According to DFT-PBEsol, Fe<sub>2</sub>RuZn<sub>3</sub> [P4/mmm] (lattice parameters set to Fe<sub>2</sub>RuAl<sub>3</sub> values) has a calculated band gap of 0.0 eV.
According to HISS, Cu2ZnGeTe4 [I-42m] has a volume of 27 Å³/atom.
According to mTASK, MnAl<sub>2</sub>Te<sub>4</sub> [I-42m] (+1.12% shear deformation between [001] and [110]) has a net moment of 0.0 μB/atom.
According to WC, CrTiCoSi [F-43m] (remark: doubtful: it includes the strain energy of another functional's geometry) has an energy of formation of -0.4 eV/atom.
At the HISS level, CdGeSeTe [P3m1] shows a calculated band gap of 0.0 eV.
According to PBEsol+DMFT, TiTaGaC [P-3m1] (on the lattice of HfTaGaC) has a largest lasting moment of a d shell in the paramagnet of 0.042 μB, a largest instantaneous moment of a d shell of 1.558 μB and a mass enhancement of the quasiparticles of 1.048.
At the DFT-PBEsol level, BaBi<sub>2</sub>Al<sub>2</sub>O<sub>7</sub> [R32] (+1.5% biaxial strain in (0001), no Poisson relaxation) shows a calculated smallest direct gap of 3.401 eV.
At the GLLB-SC level, ordered Ga<sub>0.5</sub>Al<sub>0.5</sub>Sb [P3m1] shows a calculated band gap of 0.5 eV.
According to DFT (r2SCAN), Nb<sub>2</sub>Ta<sub>2</sub>CN<sub>2</sub> [Imm2] has a phonon-limited resistivity at 300 K of 46 μΩ cm.
According to DFT (r2SCAN), CrRh<sub>4</sub> [I4/m] (+0.5% uniaxial deformation along [100]) has a lowest optical phonon at the zone centre (negative if imaginary) of 161.9 cm⁻¹.
Experiment gives MgCN2 (R-3m) a formation enthalpy of -60.3 kcal/mol (298 K). According to DFT (LDA), magnesium carbodiimide (MgCN<sub>2</sub>) [R-3m] (remark: doubtful: it includes the strain energy of another functional's geometry) has an energy of formation of -0.8 eV/atom.
According to EV93, Sr<sub>2</sub>MnSeO<sub>6</sub> [I4/m] (remark: not the ground state) has a net moment of 0.3 μB/atom.
According to DFT-PBEsol, SrHg<sub>3</sub>Ga [I4mm] (-0.75% uniaxial deformation along [100]) has a lowest optical phonon at the zone centre (negative if imaginary) of 25.64 cm⁻¹.
At the DFT (r2SCAN) level, Ba3Hf2O7 [I4/mmm] (+1.5% biaxial strain in the (100) plane, other dimensions held) (remark: without LO-TO splitting) shows a top optical phonon of 640 cm-1.
At the hybrid DFT (HSE06) level, Mg<sub>2</sub>Cu<sub>3</sub>Si [R-3m] shows a lowest optical phonon at the zone centre (negative if imaginary) of 95.51 cm⁻¹.
In experiments on unstrained PtAl (cubic chiral B20 (FeSi type), P213), the band gap is 0 eV (metallic, no gap). At the hybrid DFT (HSE06) level, B20 PtAl (ε<sub>biax</sub> = +1.6% in the (111) plane) shows a calculated band gap of 0.0 eV.
According to HSE06+D3(BJ), Nb<sub>3</sub>Te<sub>2</sub> [I4/mmm] has an elastic constant C33 of 113.0 GPa, an elastic constant C44 of 30.39 GPa and a Poisson's ratio (Hill average) of 0.255.
At the rVV10 level, ordered VS<sub>1.25</sub>Te<sub>0.75</sub> [P3m1] shows an energy of formation of -0.7 eV/atom.
According to MS-B86bl, Li<sub>3</sub>Zr<sub>3</sub>PdPt<sub>2</sub>Ga<sub>3</sub> [Imm2] has a calculated band gap of 1.2 eV.
According to WC, CdPbN<sub>2</sub> [I-42d] has a shear modulus (Hill average) of 34.88 GPa, a Young's modulus (Hill average) of 94.32 GPa, an elastic constant C11 of 128.9 GPa, an elastic constant C12 of 93.84 GPa, an elastic constant C13 of 95.30 GPa and an elastic constant C33 of 130.0 GPa.
According to r2SCAN+rVV10, YBiO<sub>2</sub>S [P3m1] has a volume of 17 Å³/atom.
At the DFT (r2SCAN) level, Zr3NbN4 [Pm-3m] shows a lowest optical phonon at the zone centre (negative if imaginary) of 142.2 cm⁻¹.
At the hybrid DFT (HSE06) level, GaScO<sub>3</sub> [R3c] shows a calculated smallest direct gap of 5.766 eV.
At the TASK level, Mg3Sb2 [P-3m1] (+1.5% uniaxial strain along [0001]) shows a calculated smallest direct gap of 2.904 eV.